DFT results

Ta2O5 [No. 25], +4.5% shear, axes [100] and [001] | PBEsol | mean distance to the nearest neighbour: 1.929 Å | shortest distance from Ta to its first shell of neighbours: 1.915 Å | longest distance from Ta to its first shell of neighbours: 2.329 Å
wurtzite ZnSe [No. 186] | LDA | elastic constant C33: 123.8 GPa | elastic constant C44: 20.69 GPa
Mo2S3Se [No. 156] | PBE+D3(BJ) | formation energy: -0.93 eV/atom
hcp Li [P63/mmc] | optB88-vdW | lowest optical phonon at the zone centre (negative if imaginary): 125.7 cm⁻¹
L10 NiFe [P4/mmm] | EAM (force field) (remark: without LO-TO splitting) | highest zone-center phonon: 512 cm-1
Nb2N [No. 164] | PET-OMat-S (machine-learned potential) | volume: 14.0 Å³/atom
ScNb [No. 166] | PBE | density: 5.604 g/cm³ | mean distance to the nearest neighbour: 3.058 Å | lattice constant a: 3.058 Å | lattice constant c: 15.13 Å | mean distance from the Sc site to its 12 nearest neighbours: 3.068 Å
In2Al3P5 [No. 160] | PBE | electron effective mass: 0.37 m_e
Rb2Bi2Fe2O7 [No. 164] | PBE+U | formation energy: -1.72 eV/atom
Fe2Co3Ag3 [P4mm] | EAM (force field) | volume: 13.7 Å³/atom
In4Ga4SSe7 [No. 156], (0001) biaxial strain, ε∥ = +1.5%, ε⊥ = 0 | r²SCAN+D3(BJ) | mean distance to the nearest neighbour: 2.544 Å | shortest distance from Se to its first shell of neighbours: 2.507 Å | longest distance from Se to its first shell of neighbours: 2.622 Å
SiSb [No. 187] | r2SCAN (remark: doubtful: it includes the strain energy of another functional's geometry) | formation energy: 0.84 eV/atom
cubic perovskite SrTiO3 | vdW-DF-cx (remark: without LO-TO splitting) | highest zone-center phonon: 541 cm-1 [experiment: highest zone-centre phonon 546 cm⁻¹ (cubic perovskite, earlier experimental reports)]
MnFeO3 [No. 161], at p = 12 GPa | PBE+U | largest spin moment on one atom: 4.126 μB
MgAg3 [No. 194], lattice parameters set to MgCd3 values | PBE | mean distance to the nearest neighbour: 3.125 Å | mean distance from the Ag site to its 12 nearest neighbours: 3.141 Å
Ti2AgCu [No. 99] | EAM (force field) (remark: doubtful: it relaxed to a cell whose proportions differ from the given one's by over 8%) | volume: 16.4 Å³/atom
Sc2Te3, nanosheet, uniaxial Δa/a0 = +2% at fixed transverse dimensions, with a the shortest lattice vector | HSE06 | theoretical band gap: 1.37 eV
WMoSi4 [No. 12], biaxial ε∥ = -1%, (001) plane | PBEsol | volume: 13.1 Å³/atom
Na2ZnBr4 [No. 62], biaxial ε∥ = -2.25%, (001) plane | r2SCAN | longest distance from Na to its first shell of neighbours: 2.981 Å | strain normal to the (001) plane: 1.611 %
Si2N2O [Cmc21], at 10 GPa | PBEsol | longest distance from O to its first shell of neighbours: 1.625 Å | change in volume: -9.095 %
Ba3Sn2 [No. 96] | LDA | hole mass (harmonic mean over directions): 0.800 m_e
IrRh2Co9 [No. 189], biaxial ε∥ = +2.25%, (0001) plane | PBEsol (remark: doubtful: the average over energy may be far from the value at the Fermi level itself, and can even change the other way) | density of states within about 0.4 eV of the Fermi level: 1.184 states/eV per atom
ZrHg3 [No. 221] | MACE-MPA-0 (machine-learned potential) | volume: 22.1 Å³/atom [experiment: volume 20.79 Å³/atom (diffraction)]
InAl3Sb2As2 [Amm2], on the lattice of GaAl3Sb2As2 | r²SCAN+D3(BJ) | shear modulus (Hill average): 34.06 GPa | Young's modulus (Hill average): 89.17 GPa | Poisson's ratio (Hill average): 0.309 | longitudinal speed of sound in a polycrystal: 5.082 km/s | transverse speed of sound in a polycrystal: 2.672 km/s